{"compound": "Hf3ScN4", "space_group": "Pm-3m, No. 221", "method": "DFT-PBEsol", "bulk modulus B0 [GPa]": 270}
{"compound": "NbBa2N3", "space_group": "C2/c, No. 15", "method": "DD-RSH-CAM with spin-orbit coupling", "offset of the lowest direct gap above the band gap calculated with DD-RSH-CAM [eV]": 0.02}
{"compound": "Y3Pt", "space_group": "Pnma", "method": "DFT-PBEsol", "V/N [Å3/atom]": 26.6}
{"compound": "ThLi2N2", "space_group": "P-3m1, No. 164", "measured": "ThLi2N2 (P-3): volume 13.11 Å³/atom (diffraction)", "method": "DFT-r2SCAN", "V/N [Å3/atom]": 13.0}
{"compound": "V8C7", "space_group": "P4_332, No. 212", "system": "dilute Si dopant", "method": "DFT-r2SCAN", "silicon heat of solution [eV]": 2.41, "enthalpy of solution of Si at saturation [eV]": 3.01, "change in supercell volume due to one Si atom [Å3]": -0.6}
{"compound": "CsAs3O8", "space_group": "C2/c, No. 15", "method": "DD-r²SCANH with spin-orbit coupling", "Eg^dir − Eg (DD-r2SCANH) [eV]": 0.00}
{"compound": "Sc2Sr2O5", "space_group": "Ima2, No. 46", "method": "r²SCAN+rVV10", "ρ_calc [g/cm^3]": 4.32, "ΔE vs. competing phases [meV per atom]": 45, "E_coh per atom [eV atom⁻¹]": 6.47}
{"compound": "HgAg4Si2S7", "space_group": "Cc, No. 9", "method": "DD-RSH-CAM with spin-orbit coupling", "calculated band gap [eV]": 2.49}
{"compound": "hcp hafnium", "measured": "density 13.31 g/cm³ (hcp), cohesive energy 6.33 eV per atom (heat of condensation)", "method": "DFT-r2SCAN", "ρ_calc [g/cm^3]": 13.32, "ΔE vs. competing phases [meV per atom]": 0, "E_coh per atom [eV atom⁻¹]": 6.43, "density of states at the Fermi energy [per eV per atom]": 0.62}
{"compound": "TiAl2Ga2O8", "space_group": "C2/m, No. 12", "method": "DFT-r2SCAN", "total magnetic moment per atom [Bohr magnetons per atom]": 0.00}
{"compound": "ordered Ge0.125Si0.875", "space_group": "P-43m, No. 215", "method": "QSGW with the vertex", "QP energy gap at the vertex-corrected QSGW level [eV]": 1.18, "vertex-corrected QSGW direct band gap [eV]": 1.18}
{"compound": "V3SiC", "space_group": "Cmcm, No. 63", "method": "r²SCAN+rVV10", "ρ_calc [g/cm^3]": 5.63, "ΔE vs. competing phases [meV per atom]": 26, "E_coh per atom [eV atom⁻¹]": 6.11, "density of states at the Fermi energy [per eV per atom]": 0.57}
{"compound": "Mg2MnPd5", "space_group": "Pbam", "method": "DFT-r2SCAN", "ρ_calc [g/cm^3]": 8.66, "ΔE vs. competing phases [meV per atom]": 8, "E_coh per atom [eV atom⁻¹]": 3.97, "density of states at the Fermi energy [per eV per atom]": 0.29}
{"compound": "NbRuO4", "space_group": "I4_1md, No. 109", "system": "neutral Vac_O", "method": "r²SCAN+rVV10", "change in net magnetic moment per vacancy [μ_B]": 0.02}
{"compound": "FeV", "space_group": "Pm-3m, No. 221", "measured": "saturation moment per atom 0.49 μB (CuZn type, 0 K, ordered state)", "method": "DFT-r2SCAN", "total magnetic moment per atom [Bohr magnetons per atom]": 0.41}
{"compound": "Zr2TiAl3", "space_group": "P4/mmm", "method": "DFT-r2SCAN", "ΔHf [eV atom⁻¹]": -0.45}
{"compound": "TaMg2N3", "space_group": "C2/m, No. 12", "method": "DFT-r2SCAN", "bulk modulus B0 [GPa]": 200}
{"compound": "Bi4MgTe7", "space_group": "P-3m1", "method": "HSE06+D3", "total magnetic moment per atom [Bohr magnetons per atom]": 0.00}
{"compound": "Ba(AsF6)(BF4)", "space_group": "Pnma", "method": "DFT-r2SCAN", "depth of the in-gap state of the self-trapped hole [eV]": 5.54, "EST(h⁺) [eV]": 1.948}
{"compound": "CaB4", "space_group": "Pnma", "system": "(101) surface", "method": "the study of adsorption in HSE06+D4 (starting from r²SCAN's structures)", "O adsorption energy (HSE06+D4) [eV]": -2.59, "S adsorption energy (HSE06+D4) [eV]": -3.38, "ΔE_O* − ΔE_S* at the HSE06-D4 level [eV]": 0.789}
{"compound": "Nb2ZrTe6", "space_group": "C2/m, No. 12", "system": "spin polarisation off", "method": "r²SCAN+D4", "ΔHf [eV atom⁻¹]": -0.68}
{"compound": "ilmenite-type zinc metatitanate", "method": "DFT-r2SCAN", "bulk modulus B0 [GPa]": 194}
{"compound": "nickel tungstate (NiWO4)", "space_group": "P2/c, No. 13", "method": "r²SCAN+U (on a learned potential's structures, which DFT didn't relax again where its forces were small, with any size correction from that potential's own relaxations)", "remark": "here with no correction for the supercell's size", "3D O vacancy migration barrier [eV]": 2.55}
{"compound": "europium(III) bromide (EuBr3)", "space_group": "Cmcm, No. 63", "measured": "density 5.4 g/cm³ (orthorhombic)", "method": "r²SCAN+rVV10", "ρ_calc [g/cm^3]": 5.51, "ΔE vs. competing phases [meV per atom]": 16, "E_coh per atom [eV atom⁻¹]": 3.56, "density of states at the Fermi energy [per eV per atom]": 0.88}